DFT results

tetragonal Sr2ZnIrO6 (I4/m, No. 87); r2SCAN; calculated least direct gap 0.83 eV
monoclinic KNaV2O6 (C2, No. 5); r²SCAN+U; energy of formation -2.39 eV/atom
tetragonal MnFe4Al3 (P4/mmm, No. 123); PBEsol (remark: the magnetic order is undecided); largest atomic moment 1.49 μB; magnetisation 0.13 T; size of the spin polarisation at Fermi level 52 %; lead of parallel spins over the best other order 3 meV per magnetic atom
K2AgSbS4 (I-4); r2SCAN; calculated band gap 1.68 eV
cubic Tc3Al (Fm-3m, No. 225); r2SCAN; density 9.43 g/cm³; energy above competing phases 174 meV/atom; cohesive energy 5.76 eV/atom; states at Fermi level 0.98 per eV per atom
B2 IrAl (Pm-3m); r2SCAN; energy of formation -1.04 eV/atom; vs measured: formation enthalpy -185 kJ/mol (give or take 0.018, by direct synthesis calorimetry)
trigonal KY5Ag4O10 (P-3m1, No. 164); r2SCAN; net moment 0.00 μB/atom
trigonal Mn2Rh3As (P-3m1, No. 164), double counting: fixed, kelvin: 600; PBEsol+DMFT at 600 K with a fixed double counting, paramagnetic; paramagnet's gap by DMFT 0.0 eV; paramagnet's largest lasting local moment along one axis by DMFT 3.9 μB; largest instantaneous local moment along one axis by DMFT 4.04 μB